First-principles data

Q: What does r2SCAN give for a Co1 Cu1 Ni1 Ti1(110) slab in P4mm, #99 (t_film = 4.2 Å) (remark: doubtful)?
A: The net moment is 0.21 μB/atom.

Q: What does HSE06 give for neutral antisite Rh on the Ru sublattice in Al3 Rh2 Ru1 in P4/mmm, #123 (periodic cell with 24 atoms)?
A: The density of states within about 0.4 eV of the Fermi level is 0.154 states/eV per atom.

Task: estimate the MS-B86bl result for an ordered Zr0.5Ti0.5As(11-20) slab in R3m, #160 (t_film = 3.7 Å).
Answer: work function 4.18 eV

Q: What does r2SCAN give for a neutral Ru-site vacancy in Al1 Cr1 Hf1 Ru1 in F-43m, #216 (periodic cell with 32 atoms)?
A: The net spin moment of the cell is 26 μB and the largest spin moment on one atom is 3.384 μB.

As measured, Ir1 Ti3 (Pm-3n) has a volume of 15.71 Å³/atom (diffraction).
Task: estimate the PBEsol result for Ir1 Ti3 in Immm, #71.
Answer: volume 15.2 Å³/atom

Q: What does MS-PBEl give for a Ru1 Ta5(110) slab in P4/mmm, #123 (t_film = 6.8 Å)?
A: The work function is 4.53 eV.

Q: What does r2SCAN give for a neutral Ti-site vacancy in Nb2 Sn1 Ti1 in P42/mmc, #131 (32-atom host supercell, chemical potentials taken from the elemental phases)?
A: The defect formation energy is 2.13 eV.

Q: What does rVV10 give for a Mg1 Ni1 O3(0001) slab in R-3, #148 (t_film = 9.0 Å)?
A: The electron affinity is 6.21 eV.